Simulation summary

1. Ga<sub>2</sub>CuAgSe<sub>4</sub> (space group I-4, tetragonal), (001)-plane biaxial strain: -2%: SevenNet-l3i5 (machine-learned potential) V/N 24 A^3/atom
2. orthorhombic MgGeN<sub>2</sub> (space group Pna2<sub>1</sub>, orthorhombic): DFT (PBE) (remark: doubtful: it includes the strain energy of another functional's geometry) heat of formation -0.5 eV atom⁻¹
3. hcp Ru (space group P63/mmc), +3.38% shear strain between [0001] and [1-100]: DFT (PBEsol) mean nearest-neighbour (NN) spacing 2.592 Å, minimum first-shell distance around Ru 2.592 Å, maximum first-shell bond length around ruthenium 2.691 Å
4. GaScGeSiO<sub>7</sub> (space group P1, triclinic), (001)-plane biaxial strain: -1%: DFT (PBEsol) (remark: without LO-TO splitting) highest phonon wavenumber at q = 0 (without LO–TO splitting) 1045 cm⁻¹
5. Al<sub>3</sub>P<sub>2</sub>As (space group P3m1, trigonal): MS2 V/N 21 A^3/atom
6. WTaO<sub>4</sub> (space group P-6m2, hexagonal), +1.5% biaxial (0001) strain at constant perpendicular cell length: r²SCAN+SOC average DOS within approximately ±0.2 eV of the Fermi level 0.469 states/eV per atom
7. CdPbSi (space group P63/mmc): DFT (PBEsol) (remark: doubtful) average DOS within approximately ±0.2 eV of the Fermi level 0.461 states/eV per atom
8. FePt2Ni4 (space group R-3m): DFT (PBE) average DOS within approximately ±0.2 eV of the Fermi level 1.362 states/eV per atom, spin polarisation near the Fermi level -71.54 %, maximum local spin moment 2.906 μ_B
9. RuRh (space group C2), +1% biaxial strain in the (010) plane: DFT (r2SCAN) unit cell dimension a 8.207 Å, unit-cell edge length b 4.659 Å, unit-cell parameter c 5.121 Å, mass density 12.25 g/cm³, mean nearest-neighbour (NN) spacing 2.669 Å, minimum first-shell distance around Ru 2.668 Å
10. TlScS<sub>2</sub> (space group P6<sub>3</sub>/mmc, hexagonal), (10-10)-plane biaxial strain: +2.4%: DFT (PBE) V/N 24 A^3/atom
11. W5Ge3 (space group P63/mcm): DFT (PBEsol) mass density 15.59 g/cm³, mean nearest-neighbour (NN) spacing 2.552 Å, unit cell dimension a 7.371 Å, unit-cell parameter c 5.146 Å, first-shell ⟨d⟩ at the W site 2.866 Å
12. LiBr (space group P6<sub>3</sub>/mmc, hexagonal), (10-10)-plane biaxial strain: -3%: PBE+SOC V/N 20 A^3/atom [experimental value: unstrained LiBr (Fm-3m): volume = 20.81 Å³/atom (diffraction)]
13. Mg2PtGa (space group F-43m), on the lattice of Li2PtGa: vdW-DF-cx theoretical band gap 0.0 eV
14. ReMo<sub>2</sub>WS<sub>8</sub> (space group Imm2, orthorhombic): PBE+D3(BJ) heat of formation -0.8 eV atom⁻¹
15. SiCO<sub>4</sub> (space group C222<sub>1</sub>, orthorhombic), -1.2% axial strain in the [001] direction: DFT (PBEsol) harmonic average of the effective mass of holes over crystal directions 1.905 m₀, strain energy 0.624 meV/atom, uniaxial normal stress (compression negative) -1.192 GPa
16. V<sub>2</sub>Ti<sub>3</sub>N<sub>5</sub> (space group R-3m, rhombohedral), +2% axial strain in the [0001] direction: DFT (r2SCAN) average transverse strain -0.512 %